DFT results

TiCoGe in P-62m (-1.5% biaxial strain in the (0001) plane) was studied in MACE-MPA-0 (machine-learned potential), where its energy relative to the unstrained structure equals 4.031 meV atom⁻¹ and its average in-plane stress (tensile positive) equals -3.254 GPa.
CrPtTe₄ in P3̄m1 was studied in PBEsol, where its formation energy from the elements equals -0.29 eV per atom.
Within PBE, NaFeAs in P4/nmm (remark: doubtful) is found to have a lattice parameter along the a axis of 3.926 angstrom, a length of lattice vector c of 6.895 angstrom, a density of 4.806 g cm⁻³, an average nearest-neighbor distance ⟨dNN⟩ of 2.559 angstrom, a shortest bond length from Na to its first coordination sphere of 2.991 angstrom and a d_max from Na to its first coordination shell of 3.225 angstrom. Experiment gives it a = 3.949, c = 7.04 Å (tetragonal, powder, diffraction).
ScTaO4 in P21 was studied in SevenNet-0+D3(BJ) (machine-learned potential) (remark: without LO-TO splitting), where its highest phonon wavenumber at q = 0 (without LO–TO splitting) equals 802 cm-1.
La₄CuAlO₈ in C2/m (+1.2% biaxial strain in the (010) plane) was studied in PBE+U (remark: doubtful), where its hole eff. mass (directional harmonic avg.) equals 1.870 mₑ.
L12 PtNi₃ in Pm3̄m (at 8 GPa) was studied in MEAM (force field), where its atomic volume equals 11.5 Å3/atom.
SiC in P6̄m2 was studied in GFN1-xTB (tight binding), where its DOS near EF (about ±0.2 eV) equals 0.402 states/eV per atom, its Fermi velocity averaged over the Fermi surface equals 5.712 10⁵ m/s and its ΔE relative to R3m equals 1362 meV atom⁻¹.
Within PBEsol, scheelite-type KRuO₄ (+4.5% biaxial strain in the (110) plane, other dimensions held) is found to have a largest atomic spin magnetic moment of 0.357 μ_B and an average in-plane stress (tensile positive) of 1.739 GPa. When KRuO4 (I41/a) is measured, the ordered moment is 0.57 μB (for Ru, estimated from a single weak magnetic reflection, at 3.5 K, by neutron diffraction, on a powder).